Formula	Symmetry	Case	observed	Method	Remark	Result
AgCuAl2	P3m1	-	-	SevenNet-0 (machine-learned potential)	-	GH 30.21 GPa; modulus of elasticity (Hill average) 83.00 GPa; elastic tensor component C11 134.6 GPa; elastic tensor component C12 91.80 GPa; elastic tensor component C13 89.43 GPa; elastic tensor component C33 184.2 GPa
tetragonal Cs2HF	P4/mmm	-	-	PET-OMAD-S (machine-learned potential)	-	GH 9.13 GPa; modulus of elasticity (Hill average) 23.43 GPa; maximum zone-centre vibrational frequency of the computational cell 540.1 cm-1; enthalpy of mixing ΔH_mix from the Fm-3m end members CsF and CsH 1.429 meV/atom; Poisson's ratio (Voigt–Reuss–Hill average) 0.283; longitudinal sound velocity vl (polycrystalline) 2.655 km/s
rhombohedral HgCdS2	R3m	-	-	GGA-PBEsol	-	GH 16.37 GPa; modulus of elasticity (Hill average) 45.06 GPa; elastic tensor component C11 89.16 GPa; elastic tensor component C12 50.22 GPa; elastic tensor component C13 43.89 GPa; elastic tensor component C33 92.87 GPa
cubic GaAuLi2	F-43m	-	-	PET-OMAD-S (machine-learned potential)	-	GH 28.89 GPa; modulus of elasticity (Hill average) 75.84 GPa; elastic tensor component C11 81.37 GPa; elastic tensor component C12 60.46 GPa; elastic tensor component C44 55.37 GPa; Poisson's ratio (Voigt–Reuss–Hill average) 0.313
zinc blende cadmium sulfide	-	-	CdS (P63mc): Young's modulus = 45 GPa; CdS (hexagonal, P63mc): shear modulus = 15 GPa (polycrystal, 293 K)	GGA-PBEsol	-	GH 17.51 GPa; modulus of elasticity (Hill average) 47.97 GPa; elastic tensor component C11 74.23 GPa; elastic tensor component C12 54.92 GPa; elastic tensor component C44 26.07 GPa; maximum zone-centre vibrational frequency of the computational cell 284.8 cm-1
tetragonal Al6WTi	P4/mmm	-	-	EAM (force field)	doubtful: it relaxed to a cell whose proportions differ from the given one's by over 8%	GH 25.21 GPa; modulus of elasticity (Hill average) 68.67 GPa; elastic tensor component C11 107.8 GPa; elastic tensor component C12 75.32 GPa; elastic tensor component C13 69.93 GPa; elastic tensor component C33 100.7 GPa
hexagonal SnTi2	P6_3/mmc	-	-	PET-OMAD-S (machine-learned potential)	-	GH 53.60 GPa; modulus of elasticity (Hill average) 139.0 GPa; elastic tensor component C11 198.1 GPa; elastic tensor component C12 120.2 GPa; elastic tensor component C13 28.42 GPa; elastic tensor component C33 273.6 GPa
D022 titanium trialuminide	I4/mmm	at 1.5 GPa	TiAl3 (D0_22, I4/mmm) at ambient pressure: Young's modulus = 215.7 GPa; TiAl3 (tI8, I4/mmm) at ambient pressure: shear modulus = 93 GPa (polycrystal, average of single-crystal constants); TiAl3 (tetragonal, I4/mmm) at ambient pressure: C11 = 217.7 GPa (single crystal), C12 = 57.7 GPa (single crystal), C13 = 45.5 GPa (single crystal), C33 = 217.5 GPa (single crystal)	PET-OMAD-S (machine-learned potential)	-	GH 86.52 GPa; modulus of elasticity (Hill average) 204.6 GPa; elastic tensor component C11 195.6 GPa; elastic tensor component C12 86.12 GPa; elastic tensor component C13 47.74 GPa; elastic tensor component C33 212.5 GPa
zinc blende ZnSe	-	-	shear modulus = 29.1 GPa, Young's modulus = 69 GPa, C11 = 81 GPa (298 K), C12 = 48.8 GPa (298 K), C44 = 44 GPa (cubic, 293 K)	GGA-PBEsol	-	GH 28.72 GPa; modulus of elasticity (Hill average) 75.24 GPa; elastic tensor component C11 89.65 GPa; elastic tensor component C12 54.09 GPa; elastic tensor component C44 39.61 GPa
stishovite (silica)	-	-	shear modulus = 220 GPa (stishovite), Young's modulus = 536.16 GPa (stishovite, 298 K, isotropic aggregate average from single-crystal elastic constants), Poisson's ratio = 0.204 (ultrasonic sound velocities), longitudinal speed of sound = 11.9 km/s (stishovite), transverse speed of sound = 7.16 km/s (stishovite, 300 K)	GGA-PBEsol	-	GH 211.4 GPa; modulus of elasticity (Hill average) 511.7 GPa; Poisson's ratio (Voigt–Reuss–Hill average) 0.210; longitudinal sound velocity vl (polycrystalline) 11.67 km/s; polycrystalline shear wave velocity 7.072 km/s
B3 beryllium telluride	-	-	BeTe (F-43m): C11 = 89 GPa (film, Raman frequencies of folded acoustic phonons)	GGA-PBEsol	-	GH 40.69 GPa; modulus of elasticity (Hill average) 99.66 GPa; elastic tensor component C11 99.96 GPa; elastic tensor component C12 40.53 GPa; elastic tensor component C44 50.22 GPa
rhombohedral InAlN2	R-3m	-	-	GGA-PBEsol	-	GH 134.7 GPa; modulus of elasticity (Hill average) 334.2 GPa; elastic tensor component C11 411.4 GPa; elastic tensor component C12 133.4 GPa; elastic tensor component C13 93.29 GPa
IrPd	P4/mmm	-	-	PET-OMAD-S (machine-learned potential)	-	GH 127.2 GPa; modulus of elasticity (Hill average) 330.9 GPa; maximum zone-centre vibrational frequency of the computational cell 238.3 cm-1; mixing energy relative to Pd and Ir in the Fm-3m structure 174.0 meV/atom; Poisson's ratio (Voigt–Reuss–Hill average) 0.301; longitudinal sound velocity vl (polycrystalline) 5.055 km/s
trigonal AlBaSiH	P3m1	-	-	GGA-PBEsol	-	GH 41.38 GPa; modulus of elasticity (Hill average) 98.70 GPa; elastic tensor component C11 136.5 GPa; elastic tensor component C12 33.46 GPa; elastic tensor component C13 27.49 GPa; elastic tensor component C33 64.14 GPa
rhombohedral AgTaO3 (silver tantalate)	R-3c	-	-	GGA-PBEsol	-	GH 71.69 GPa; modulus of elasticity (Hill average) 192.0 GPa; maximum zone-centre vibrational frequency of the computational cell 903.8 cm-1; Poisson's ratio (Voigt–Reuss–Hill average) 0.339; longitudinal sound velocity vl (polycrystalline) 5.611 km/s; polycrystalline shear wave velocity 2.769 km/s
orthorhombic CdBeSeTe	Pmm2	-	-	PET-OMAD-S (machine-learned potential)	-	GH 24.03 GPa; modulus of elasticity (Hill average) 62.94 GPa; Poisson's ratio (Voigt–Reuss–Hill average) 0.310; longitudinal sound velocity vl (polycrystalline) 3.981 km/s; polycrystalline shear wave velocity 2.091 km/s; Debye temperature from elastic constants 238.8 K